DFT results

At the HSE03 level, the (110) surface of TiFe2Si in Fm-3m (9.9 Å film) shows a theoretical band gap of 0.00 eV. Experiment gives TiFe2Si (full Heusler L2_1, Fm-3m) a band gap of 0.4 eV (film, 300 K, optical absorption).

According to DFT (PBEsol), a (110)-oriented RhInBi surface in No. 216 (16.0-Å-thick slab) has a density of states within about 0.2 eV of the Fermi level of 0.487 states/eV per atom.

According to DFT (PBEsol), PdGa4Al in No. 140 has a density of states within about 0.4 eV of the Fermi level of 0.244 states/eV per atom.

According to DFT-LDA, a neutral nickel-on-copper antisite defect in RuNiCu in No. 156 (27-atom supercell, referenced to the pure elements) (remark: doubtful: it includes the strain energy of another functional's geometry) has a defect formation energy of -0.01 eV.

According to DFT-LDA, a neutral Al vacancy (site 2 of 2) in InGaAl2P4 in R3m (32-atom cell, from the pure elements) (remark: doubtful: it includes the strain energy of another functional's geometry) has a defect formation energy of 4.93 eV.

At the r2SCAN meta-GGA level, Ta5MoIr6 in No. 38 (distant pair) shows a density of states within about 0.4 eV of the Fermi level of 0.691 states/eV per atom and an interaction energy of the pair (negative for attraction) of 0.077 eV.

According to HSE06 hybrid DFT, a neutral zirconium-on-copper antisite defect in CsCuZrSe3 in No. 63 (36-atom supercell, referenced to the pure elements) (remark: doubtful: it includes the strain energy of another functional's geometry) has a defect formation energy of 0.09 eV.

At the DFT (PBEsol) level, substitutional zirconium on the titanium site in Ti2InN MAX phase (1 in every 16 substituted) shows a density of states within about 0.4 eV of the Fermi level of 0.520 states/eV per atom.

According to r2SCAN meta-GGA, Mn3Fe4Co2Ni in No. 47 has a net moment of 2.43 μB/atom.

At the HSE06 hybrid DFT level, wolframite-type NiMoO4 in P2/c (remark: not the ground state) shows a theoretical widest gap near the Fermi level of 3.101 eV, a theoretical gap between filled and empty levels of 3.101 eV and a largest spin moment on one atom of 1.731 μB. When it is measured, the band gap is 1.7 eV (polycrystal, 295 K, optical reflectance edge). When NiMoO4 (C2/m) is measured, the ordered moment is 1.62 μB (for Ni, 1.5 K, neutron powder diffraction).

According to DFT (PBEsol), CaAg2Si2 in No. 139 has a density of states within about 0.4 eV of the Fermi level of 0.291 states/eV per atom.

According to rev-vdW-DF2, a (110)-oriented CrFe2Al surface in No. 123 (3.9-Å-thick slab) (remark: doubtful) has a density of states within about 0.2 eV of the Fermi level of 1.021 states/eV per atom, a spin polarisation near the Fermi level of -33.31 % and a largest spin moment on one atom of 1.277 μB.

According to r2SCAN+rVV10, a neutral cobalt vacancy defect in LaCoGeN in No. 129 (supercell of 32 atoms) has a density of states within about 0.4 eV of the Fermi level of 0.468 states/eV per atom.

According to PET-OMat-S (machine-learned potential), NiPt7Al4 in No. 6 has a bulk modulus of 195 GPa.

At the r2SCAN meta-GGA level, a neutral tin-on-lead antisite defect (next to 6 S) in Pb4SnS4Se in No. 12 (supercell of 30 atoms) (remark: doubtful: the cells may differ in a second way, such as a distortion that only some of them made, so their differences needn't come from the stated change) shows a largest shift of a host atom of 0.219 Å.

According to optB86b-vdW, substitutional platinum on the molybdenum site in molybdic anhydride-II in No. 11 (doped with 25% platinum) (remark: doubtful: the moment doesn't fit the electron count, so bands are partly filled on this k-mesh) has a net spin moment of the cell of 1.857 μB and a largest spin moment on one atom of 0.801 μB.

According to DFT (PBEsol), a (110) film of CaLaCuGa (about 10 Å thick, with Ba for the outermost Ca) has a density of states within about 0.2 eV of the Fermi level of 0.681 states/eV per atom.

According to HSE06 hybrid DFT, a (010)-oriented Nb3As2P surface in No. 44 (5.1-Å-thick slab) has a density of states within about 0.2 eV of the Fermi level of 0.604 states/eV per atom.

According to OFR2, Pt2CuGa in No. 123 has a volume of 13.8 Å³/atom.

According to mBEEF, substitutional gold on the magnesium site in MgC2 (magnesium dicarbide) in No. 136 (1 in every 16 substituted) (remark: doubtful: it includes the strain energy of another functional's geometry) has a substitution energy of 3.69 eV.

At the rev-vdW-DF2 level, a (100)-oriented Cs2TeCl4Br2 surface in No. 139 (11.3-Å-thick slab) shows an ionization energy of 6.77 eV.

According to r2SCAN meta-GGA, a (100)-oriented ordered InAs0.4Sb0.6 surface in No. 44 (9.0-Å-thick slab) has an electron affinity of 3.82 eV.

At the HSE06 hybrid DFT level, LuScC3N6 in No. 146 shows a bulk modulus of 79 GPa.

At the PET-OMat-S (machine-learned potential) level, a neutral Pt vacancy (next to 3 Au, 6 Cu and 3 Pt) in Pt3Au2Cu4 in C2/m (36-atom cell, from the pure elements) shows a defect formation energy of 0.97 eV.

According to HSEsol, WC-type ruthenium monoboride has a density of states within about 0.4 eV of the Fermi level of 0.213 states/eV per atom.

At the MS-PBEl level, substitutional lead on the magnesium site in MgFe2 in No. 227 (1 in every 8 substituted) (remark: doubtful: it includes the strain energy of another functional's geometry) shows a substitution energy of 0.11 eV.

According to r2SCAN+SOC, InAlGaP2As in C2 (remark: doubtful) has a mean electron mass of 0.22 m_e.

According to r2SCAN+rVV10, a neutral cadmium-on-zirconium antisite defect in ZrCd in No. 129 (supercell of 36 atoms) has a density of states within about 0.4 eV of the Fermi level of 0.666 states/eV per atom.

According to r2SCAN+D3(BJ), a two-dimensional structure of ordered WS1.5Te0.5 in No. 12 (2-layer slab) has a mean electron mass of 0.43 m_e.

At the r2SCAN meta-GGA level, a neutral palladium vacancy defect in BaPd4SnP2 in No. 123 (32-atom supercell, referenced to the pure elements) shows a defect formation energy of 1.34 eV.

At the HSE06 hybrid DFT level, substitutional rhenium on the molybdenum site in Zr6MoAg in No. 12 (1 in every 4 substituted) shows a density of states within about 0.4 eV of the Fermi level of 0.814 states/eV per atom.

According to DFT (PBEsol), substitutional manganese on the tungsten site (site 3 of 3) in ordered W0.875Mo0.125 in No. 115 (doped with 14.3% manganese) has a lattice constant a of 4.969 Å, a lattice constant c of 4.942 Å, a mean distance from the doped site to its 12 nearest neighbours of 2.767 Å and a change in volume per atom of -4.050 %.